Calculated properties

Q: What does DFT (PBE) give for Y3InAlN5 (Cm)?
A: The m_e* is 0.30 m0.

Q: What does r2SCAN meta-GGA give for Ba3SrZr2O8 (Amm2) (+3% uniaxial strain along [001]) (remark: doubtful)?
A: The m_e* is 0.55 m0.

Task: estimate the DFT-LDA result for CdO2Zn (P-4m2) (on the lattice of MgZnO2).
Answer: average nearest-neighbor distance 1.926 angstrom and average Cd-site bond length (4 nearest neighbors) 2.052 angstrom

Task: estimate the GFN1-xTB (tight binding) result for CSi5 (Imm2).
Answer: cell volume per atom 17.8 Å3/atom

Q: What does DFT-LDA give for GeHfSiZr (Pmm2)?
A: The E_form is -0.60 eV atom⁻¹.

Task: estimate the r2SCAN0 result for Cr2F6KTl (Fm-3m).
Answer: maximum local spin moment 3.852 μB

Task: estimate the DFT-LDA result for iron(II) selenate (FeSeO4) (Cmcm) (remark: not the ground state).
Answer: magnetic moment 0.35 μB per atom

Q: What does DFT-LDA give for alpha-Sn (Fd-3m) (-1% biaxial strain in the (111) plane)?
A: The cell volume per atom is 33.5 Å3/atom.
Experiment gives unstrained Sn (Fd-3m) a volume of 34.19 Å³/atom (diffraction).